First-principles data

GeSi3Sn2 (I-4m2) by HSE06@PBE => computed smallest direct gap 0.806 eV
BrHgPSr (Pmm2) by DFT-r2SCAN => computed smallest direct gap 1.147 eV
InGaAl2O6 (R3) by SCAN => computed smallest direct gap 4.038 eV
BiAl3O6 (Pm) by DFT-PBEsol => computed smallest direct gap 1.055 eV
AsSe3Tl3 (R3m), cell parameters taken from Tl3AsS3 by rSCAN => computed smallest direct gap 0.595 eV; vs expt.: unstrained AsSe3Tl3 (R3m): band gap = 1.3 eV
O4SiSn (Pmmm), at 20 GPa by HSE06@PBE => computed smallest direct gap 4.659 eV
InGa3Al2N6 (P3m1), -2.25% biaxial strain in the (0001) plane by HSE06@PBE => computed smallest direct gap 2.088 eV
half-Heusler CoSbTi, biaxial ε_∥ = -1%, (111) plane by revPBE => computed smallest direct gap 1.689 eV
hexagonal GaP, biaxial ε_∥ = -1.5%, (0001) plane by AM05 => computed smallest direct gap 1.500 eV; vs expt.: GaP (P63mc): band gap = 2.19 eV (nanostructure, film, 10 K, photoluminescence excitation)
GaN3Y2 (P3m1) by HSE06@PBE => computed smallest direct gap 2.313 eV
AlIn3P4 (Amm2) by HSE06@PBE => computed smallest direct gap 1.634 eV; vs expt.: AlIn3P4 (alloy, P63mc): band gap = 2.05 eV (nanostructure, 300 K, cathodoluminescence)
C2SiTi (P3m1) by DFT-r2SCAN => computed smallest direct gap 1.571 eV
Li2TaNbO6 (R-3), +1.12% shear strain between [11-20] and [1-100] by HSE06@PBE => computed smallest direct gap 4.830 eV
BGaN2 (P3m1) by GW (G₀W₀@PBE) => computed smallest direct gap 2.182 eV
SeTeZn2 (R3m) by GW (G₀W₀@PBE) => computed smallest direct gap 1.275 eV; vs expt.: ZnSe0.5Te0.5 (alloy, F-43m): band gap = 2.3 eV
HfO8TiZr2 (C222), -3% biaxial strain in (001), no Poisson relaxation by DFT-PBE => computed smallest direct gap 3.089 eV